DFT results

Q: What does r2SCAN+U give for Cu2(AsO4)Cl in P21/m?
A: The cell volume per atom is 14 Å³ per atom.
Measurements on it find a volume of 13.96 Å³/atom (diffraction).

Q: What does DFT-r2SCAN give for Ni2Rh4IrPt in P4/mmm, tetragonal?
A: The ⟨ε2^inter⟩ (800–2500 nm) is 91.

Task: estimate the DFT-r2SCAN result for TaNi14Zn in P4/mmm, tetragonal.
Answer: formation energy -0.1 eV atom⁻¹

Q: What does DFT-r2SCAN give for TiPt9Zn2 in P4/mmm?
A: The N(EF) with SOC is 0.78 per eV per atom and the cohesive energy per atom with spin-orbit coupling (SOC) is 5.05 eV atom⁻¹.